GGA-PBE run on MgZn3O4 (Pm) finished: unit-cell parameter a = 5.269 angstrom, cell length b = 3.297 angstrom, unit-cell parameter c = 5.685 angstrom, ρ = 4.783 g cm⁻³, average nearest-neighbor distance ⟨dNN⟩ = 1.995 angstrom, conventional-cell β = 90.01 deg
GGA-PBE run on Au2Se3 (Fdd2) finished: lowest zone-center optical phonon frequency (negative if imaginary) = 49.37 cm⁻¹
GGA-PBE run on Ga3As2Bi (I-4m2) finished: atomic volume = 26.8 Å³ per atom
PET-OMat-S (machine-learned potential) run on TiCuAl2 (Pmn21) finished: K0 = 111 GPa
PET-OMat-S (machine-learned potential) run on Pd3AgSn (R3m) finished: lowest zone-center optical phonon frequency (negative if imaginary) = 33.84 cm⁻¹
PET-OMat-S+D3(BJ) (machine-learned potential) run on ferroelectric LiNbO3 (R3c), -1.6% uniaxial strain along [0001] finished: ΔE vs. the undeformed cell = 1.476 meV/atom, σ (uniaxial, tension positive) = -2.798 GPa
PBE+U run on FeTa2VO8 (Imm2) finished: highest spin moment of any atom = 4.300 μ_B
GGA-PBEsol run on wurtzite AlAs (P63mc), on the lattice of GaAs finished: lowest zone-center optical phonon frequency (negative if imaginary) = 65.83 cm⁻¹
GGA-PBEsol run on novgorodovaite (CaCH2O3Cl), -0.5% (001) biaxial strain (remark: doubtful) finished: hole conductivity effective mass (directional harmonic mean) = 2.709 m_0
PET-OMAD-S (machine-learned potential) run on ZnGa2S4 (Aem2) finished: heat of formation = -0.74 eV/atom
GGA-PBEsol run on NaMoC3 (Pm-3m), using the NaMoO3 cell parameters finished: calculated bandgap energy = 0.00 eV
PBE+D3(BJ) run on ZrS2 (P-3m1), at 3 GPa finished: hole conductivity effective mass (directional harmonic mean) = 0.433 m_0, Hill shear modulus = 38.82 GPa, Young's modulus E in the Hill approximation = 96.01 GPa, single-crystal elastic constant C11 = 155.8 GPa, single-crystal elastic constant C12 = 34.56 GPa
MACE-MPA-0 (machine-learned potential) run on SnSiO4 (C2221) finished: K0 = 19 GPa
GGA-PBEsol run on Ir (Im-3m) finished: atomic volume = 14.5 Å³ per atom; vs experimental value: Ir (Fm-3m): volume 14.15 Å³/atom (diffraction)
PET-OMAD-S (machine-learned potential) run on Hf3Si3N8 (R3) finished: Hill shear modulus = 69.78 GPa, Young's modulus E in the Hill approximation = 181.7 GPa, single-crystal elastic constant C11 = 214.1 GPa, single-crystal elastic constant C12 = 105.8 GPa, single-crystal elastic constant C13 = 98.78 GPa, single-crystal elastic constant C33 = 380.8 GPa
optB88-vdW run on TaNbN2 (P-6m2) (remark: doubtful) finished: mean density of states in a window of roughly ±0.2 eV centred on EF = 0.065 states/eV per atom
MACE-MPA-0 (machine-learned potential) run on In2Sc3N5 (C2/m) finished: Hill shear modulus = 115.1 GPa, Young's modulus E in the Hill approximation = 283.7 GPa
HSE06 run on FeNiTi2O6 (R3), +2% (0001) biaxial strain finished: net spin moment = 0.60 μ_B/atom
HSE03 run on rutile (TiO2) finished: calculated minimum vertical band gap = 3.098 eV; vs experimental value: smallest direct gap 3.2 eV (rutile)
Stillinger-Weber (force field) run on Cd5HgSe2Te4 (P3m1) (remark: without LO-TO splitting) finished: highest optical phonon frequency at Γ = 238 cm⁻¹
PBE+D3(BJ) run on MgI2 (R-3m), +3% biaxial (0001) strain at constant perpendicular cell length finished: lowest zone-center optical phonon frequency (negative if imaginary) = 62.04 cm⁻¹
BLYP run on L12 Ni3Fe finished: net spin moment = 1.21 μ_B/atom; vs experimental value: saturation moment per atom 1.183 μB (magnetic induction)
GLLB-SC run on Li2GeTeO6 (R3), -1% (11-20) biaxial strain finished: electron band mass = 0.56 m_0
r²SCAN run on MoSeTe, 2D form (remark: doubtful) finished: VBM depth below vacuum = 5.70 eV
rev-vdW-DF2 run on Zr2HfN3 (P-3m1) finished: atomic volume = 11.8 Å³ per atom
PET-OMat-S (machine-learned potential) run on K2MoCl6 (Fm-3m) finished: atomic volume = 28.2 Å³ per atom; vs experimental value: volume 26.55 Å³/atom (diffraction)
GGA-PBEsol run on BaSrBi6 (P4/mmm), -3% uniaxial strain along [100] (remark: doubtful) finished: ΔE vs. the undeformed cell = 2.157 meV/atom
HSE06@PBE run on SnSiC2 (P-4m2) finished: calculated minimum vertical band gap = 2.816 eV
GGA-PBE run on BAsO4 (P3121), on the lattice of BPO4 finished: calculated minimum vertical band gap = 4.273 eV
GGA-PBE run on SrTiO3 (R3m) finished: ρ = 4.938 g cm⁻³, average nearest-neighbor distance ⟨dNN⟩ = 2.062 angstrom, unit-cell parameter a = 5.582 angstrom, unit-cell parameter c = 6.859 angstrom, shortest Ti nearest-neighbor distance = 1.902 angstrom; vs experimental value: SrTiO3 (Pm-3m): density 5.123 g/cm³ (298 K)
PBE+D4 run on Na2Se (P63/mmc), on the lattice of Na2S finished: single-crystal elastic constant C33 = 48.38 GPa, single-crystal elastic constant C44 = 21.42 GPa
rev-vdW-DF2 run on HfSnO4 (P21/m), using the HfTiO4 cell parameters finished: calculated minimum vertical band gap = 3.098 eV